Calculated properties

Mg$_{8}$HgZn$_{3}$Te$_{12}$ (P1) | r²SCAN+rVV10 | mean atomic volume: 32.1 Å³/atom
Ba$_{2}$Mg(BO$_{3}$)$_{2}$ (R$\bar{3}$m) | HSE | mean atomic volume: 12.5 Å³/atom; vs experiment: volume = 12.38 Å³/atom (diffraction)
Mg$_{8}$Hg$_{8}$Zn$_{15}$SnSe$_{32}$ (P$\bar{4}$) | HSEsol | mean atomic volume: 25.0 Å³/atom
BeHf6N4 (R-3m) | r²SCAN | mean atomic volume: 13.5 Å³/atom
Hf$_{8}$BC$_{7}$ (Fm$\bar{3}$m) | r²SCAN | mean atomic volume: 12.7 Å³/atom
Li2In3SbO8 (R-3m) | r²SCAN | mean atomic volume: 12.8 Å³/atom
6H-perovskite Ba$_{3}$NiIr$_{2}$O$_{9}$ | r²SCAN | mean atomic volume: 13.6 Å³/atom
K2NiF4-type Rb$_{2}$MgF$_{4}$, ISPIN = 1 | r²SCAN+U+rVV10 | mean atomic volume: 15.9 Å³/atom
PtSbI (P4$_{2}$/mmc) | r²SCAN+rVV10 | mean atomic volume: 29.6 Å³/atom
BiIrO$_{4}$ (C2/c) | r²SCAN | mean atomic volume: 12.3 Å³/atom
BaIn$_{2}$O$_{4}$ (P6$_{3}$22) | r²SCAN | mean atomic volume: 19.3 Å³/atom; vs experiment: BaIn2O4 (P21/c): volume = 14.68 Å³/atom (diffraction)
In$_{18}$TiMo$_{2}$O$_{36}$ (P1) | r²SCAN | mean atomic volume: 12.3 Å³/atom
CuIn$_{3}$Sb$_{2}$Te$_{2}$ (P$\bar{4}$m2) | r²SCAN+rVV10 | mean atomic volume: 32.2 Å³/atom
PdGe (P4/nmm) | r²SCAN | mean atomic volume: 15.7 Å³/atom; vs experiment: PdGe (Pnma): volume = 15.75 Å³/atom (diffraction)
Cd3BeTe4 (I-42m) | r²SCAN+rVV10 | mean atomic volume: 31.0 Å³/atom
Cd5OS4 (I-4) | HSE06+D3 | mean atomic volume: 22.4 Å³/atom
Sn7W8TcO32 (C2) | r²SCAN | mean atomic volume: 13.7 Å³/atom
CrCd$_{4}$In$_{7}$Sn$_{4}$As$_{16}$ (I$\bar{4}$) | r²SCANh | mean atomic volume: 27.8 Å³/atom
ZnBiSb (I4/mmm), ISPIN = 1 | r²SCAN+rVV10 | mean atomic volume: 28.8 Å³/atom
Pr$_{2}$VSbO$_{8}$ (I$\bar{4}$m2) | r²SCAN | mean atomic volume: 15.6 Å³/atom
SrSiO$_{3}$ (Pm$\bar{3}$m) | HSE | mean atomic volume: 9.7 Å³/atom; vs experiment: SrSiO3 (C2/c): volume = 14.87 Å³/atom (293 K, diffraction)
Mn$_{16}$Rh$_{15}$GaSi$_{16}$ (Cm) | r²SCAN | mean atomic volume: 13.9 Å³/atom
AgGaSeS (Cc) | r²SCAN+rVV10 | mean atomic volume: 22.7 Å³/atom
BaNb$_{5}$O$_{8}$ (P4/m) | r²SCAN | mean atomic volume: 12.9 Å³/atom
LiMgInSe$_{3}$ (Cm) | r²SCAN+rVV10 | mean atomic volume: 25.9 Å³/atom
RuW7Si16O48 (C2) | r²SCAN+U | mean atomic volume: 12.2 Å³/atom
Sr$_{7}$Cu$_{8}$ZnO$_{16}$ (Cm) | HSE | mean atomic volume: 13.1 Å³/atom
Ti$_{3}$CBi (Cmcm) | r²SCAN | mean atomic volume: 16.2 Å³/atom
Ag3CuS2 (I41/a) | HSE | mean atomic volume: 19.9 Å³/atom; vs experiment: Ag3CuS2 (I41/amd): volume = 18.41 Å³/atom (diffraction)
BaTi$_{4}$(PO$_{4}$)$_{6}$ (R$\bar{3}$) | HSE | mean atomic volume: 13.3 Å³/atom
InO(OH) (Pmn21) | HSE | mean atomic volume: 10.0 Å³/atom; vs experiment: volume = 9.80 Å³/atom (diffraction)
orthorhombic LuNiO$_{3}$ | r²SCAN+rVV10 | mean atomic volume: 10.1 Å³/atom; vs experiment: LuNiO3 (P21/c): volume = 10.31 Å³/atom (diffraction)